Calculations on niobium monosulfide [P6̄m2] (biaxially strained by +1% in the (101̄0) plane) with BEEF-vdW yield a V/N of 16 Å3/atom. As measured, unstrained NbS (P-6m2) has a volume of 15.55 Å³/atom (diffraction).

With DFT (PBEsol), we obtain for ScZnBi [I4/mmm] a V/N of 22 Å3/atom.